Computed values

trigonal Sn3S5Se (space group No. 156), ε_[0001] = +3%, uniaxial; HSE06@PBE; calculated smallest direct gap: 1.943 eV
cubic ordered Sn0.5Si0.5O2 (space group No. 216); rigid-ion Morse (force field); bulk modulus: 97 GPa
monoclinic Pt3NiGe2Si2 (space group No. 6); DFT-PBEsol; lattice constant a: 5.559 Å; lattice constant b: 3.570 Å; lattice constant c: 5.964 Å; density: 11.86 g/cm³; mean distance to the nearest neighbour: 2.391 Å; β of the conventional cell: 90.06 °
cubic Pb3CdTaP4 (space group No. 215), external pressure of 8 GPa; WC; density of states within about 0.2 eV of the Fermi level: 0.535 states/eV per atom
triclinic GaSiGe2 (space group No. 1), P1 ordering, 50% unlike pairs; DFT-PBE (remark: doubtful: it includes the strain energy of another functional's geometry); energy relative to the P2 order: -7.175 meV/atom
hexagonal LiCl (space group No. 186), uniaxial ε_[0001] = +1.6%, ε⊥ = 0; DFT-PBEsol; calculated smallest direct gap: 5.729 eV [observed: unstrained LiCl (rock salt, Fm-3m): band gap = 9.4 eV (mostly low-temperature values)]
SnGeSeTe (space group R3m); DFT-PBE; calculated band gap: 0.4 eV
4H-GeC (space group No. 186); PBEsol+D3(BJ); calculated band gap: 2.1 eV
monoclinic LaAs3O8 (space group No. 8); MACE-MPA-0 (machine-learned potential) (remark: without LO-TO splitting); top optical phonon: 803 cm⁻¹
monoclinic Hf3Si3P8 (space group No. 5); DFT-PBEsol; volume: 19 Å³ per atom
α-MoCl3, (001)-plane biaxial strain: -2.4%; rVV10; net moment: 0.0 μB per atom
CuPt-ordered InAlP2 (space group R3m); DFT-PBE; volume: 24 Å³ per atom
zinc-blende SiGe (space group F-43m), +2% uniaxial strain along [111]; PET-OMAD-S (machine-learned potential); energy relative to the unstrained cell: 3.903 meV/atom; uniaxial stress, positive in tension: 2.850 GPa
rock-salt BN; GW (G0W0@PBE); calculated smallest direct gap: 6.823 eV [observed: BN (hexagonal (h-BN), P63/mmc): smallest direct gap = 6.45 eV (film, doped, 300 K, photocurrent excitation spectroscopy)]
hexagonal MgS (space group No. 186); DFT (LDA); volume: 22 Å³ per atom [observed: MgS (Fm-3m): volume = 17.61 Å³/atom (diffraction)]
hexagonal Ca2H3PO6 (space group No. 189); DFT-r2SCAN; mean electron mass: 0.59 electron masses
monoclinic Ti2PtNiSi4 (space group No. 6); DFT (LDA); energy of formation: -0.6 eV per atom
monoclinic GaB5N3As3 (space group No. 8); PET-OMAD-S (machine-learned potential); energy of formation: -0.1 eV per atom
Fe7O8 (space group R-3m); DFT-r2SCAN (remark: doubtful: it includes the strain energy of another functional's geometry); energy of formation: -1.4 eV per atom
rhombohedral PbZnGeS4 (space group No. 160); MACE-MPA-0 (machine-learned potential) (remark: doubtful: it includes the strain energy of another functional's geometry); energy of formation: -0.3 eV per atom
monoclinic InAlO3 (space group No. 8); DFT-r2SCAN; calculated band gap: 2.2 eV
monoclinic CoCu (space group No. 12), ε_[100] = -1.6%, uniaxial; DFT-PBE; volume: 11 Å³ per atom
tetragonal Pt2Si, +1% biaxial (001) strain at constant perpendicular cell length; DFT-PBEsol; lowest optical phonon at the zone centre (negative if imaginary): 134.3 cm⁻¹
Ga3V3P8 (space group P-6); DFT (LDA); volume: 19 Å³ per atom
orthorhombic ordered Zr0.25Ti0.75Si (space group No. 36), (100)-plane biaxial strain: +3%; DFT-r2SCAN; longest distance from Zr to its first shell of neighbours: 2.933 Å; strain normal to the (100) plane: -2.105 %
cubic Mg3NiO4 (space group No. 221); LAK; largest spin moment on one atom: 1.497 μB
GaScO3 (space group R3c); DFT-PBE; mean electron mass: 0.48 electron masses
TiGeSi2N4O2 (space group P1), +2% uniaxial strain along [010]; DFT (LDA); calculated band gap: 2.5 eV
tetragonal ordered Sc0.5In0.5N (space group No. 123); DFT (LDA); shear modulus (Hill average): 126.7 GPa; Young's modulus (Hill average): 314.5 GPa; elastic constant C11: 400.1 GPa; elastic constant C12: 92.15 GPa; elastic constant C13: 130.0 GPa
In2BAlN4 (space group I-4), +2% biaxial strain in the (001) plane, other dimensions held; DFT-PBEsol (remark: doubtful); hole mass (harmonic mean over directions): 1.043 m_e
orthorhombic W2Ge (space group No. 72); AM05; energy of formation: 0.3 eV per atom
ordered In0.5Ga0.5Se, 2D sheet, uniaxial strain of +3.2% parallel to the shortest primitive vector; DFT-PBE; mean distance to the nearest neighbour: 2.588 Å; height between the outermost atoms: 5.080 Å; shortest distance from Se to its first shell of neighbours: 2.533 Å; longest distance from Se to its first shell of neighbours: 2.658 Å; transverse strain in the plane: -0.828 %